DFT results

SevenNet-l3i5 (machine-learned potential) run on Ta2Nb4C3 (#164), -1.5% uniaxial strain parallel to [1-100] finished: mean atomic volume = 14.2 Å3/atom
PET-OMat-S (machine-learned potential) run on AuGaSTe (#39) finished: mean atomic volume = 26.5 Å3/atom
GGA-PBEsol run on Zr2SiPb (Pmn21), -1% uniaxial strain along [010] finished: mean atomic volume = 20.6 Å3/atom
AM05 run on anhydrite (CaSO4) (#63), -0.8% equibiaxial strain in (001) finished: effective mass of electrons = 0.53 m₀
GW (G0W0@PBE) run on Mg3SSe2 (P3m1) finished: calculated smallest direct gap = 4.234 eV
r2SCAN meta-GGA run on Pb3SnTi2O9 (#65), at a pressure of 4.5 GPa finished: lattice parameter a = 5.596 angstrom, b = 16.78 angstrom, length of lattice vector c = 3.966 angstrom, calculated density = 8.741 g/cm³, mean distance to the closest neighbouring atom = 2.089 angstrom, shortest Sn–neighbor distance in the first coordination shell = 1.983 angstrom
MACE-MPA-0 (machine-learned potential) run on Fe3Cu4In (#47) finished: incompressibility = 126 GPa
SevenNet-l3i5 (machine-learned potential) run on C15 ZrV2 (#227), +0.5% equibiaxial strain in (110) finished: mean atomic volume = 16.6 Å3/atom; vs measured: unstrained ZrV2 (Fd-3m): volume 17.09 Å³/atom (diffraction)
GGA-PBEsol run on zinc-blende BeSe (#216), -2% uniaxial strain parallel to [110] finished: calculated smallest direct gap = 4.176 eV; vs measured: unstrained BeSe (zincblende, F-43m): smallest direct gap 5.5 eV (direct gap at zone centre)
DFT-LDA run on ordered PbS0.75Se0.25 (#166), -2.4% axial strain along [0001] at fixed cross-section (remark: without LO-TO splitting) finished: top zone-centre optical mode = 240 cm^-1
PET-MAD-S 1.6 (machine-learned potential) run on cubic BaZrO3 (Pm-3m), at 5 GPa finished: G_Hill = 107.1 GPa, modulus of elasticity (Hill average) = 266.7 GPa, elastic tensor component C11 = 356.1 GPa, elastic tensor component C12 = 83.56 GPa, elastic tensor component C44 = 91.10 GPa, ν_VRH = 0.245; vs measured: BaZrO3 (Pm-3m) at ambient pressure: Young's modulus 243 GPa, Poisson's ratio 0.31; BaZrO3 (cubic perovskite, Pm-3m) at ambient pressure: shear modulus 103 GPa
MACE-MPA-0+D3(BJ) (machine-learned potential) run on CsPbClBr2 (P4/mmm) finished: elastic tensor component C44 = 5.70 GPa
HSE06@PBE run on SnGe4Si (C2) finished: calculated E_gap = 0.84 eV
GGA-PBE run on ordered ZnSe0.5Te0.5 (#156) (remark: without LO-TO splitting) finished: top zone-centre optical mode = 199 cm^-1
GFN1-xTB (tight binding) run on ordered Zr0.25Ti0.75O2 (#115), -2.4% equibiaxial strain in (110) finished: effective mass of electrons = 1.17 m₀
GFN1-xTB (tight binding) run on ordered W0.25Mo0.75S2 (#187) (remark: doubtful: it relaxed to a cell whose proportions differ from the given one's by over 8%) finished: harmonic mean of the directional hole effective masses = 0.862 m₀, G_Hill = 27.13 GPa, modulus of elasticity (Hill average) = 70.06 GPa, elastic tensor component C11 = 163.1 GPa, elastic tensor component C12 = 41.56 GPa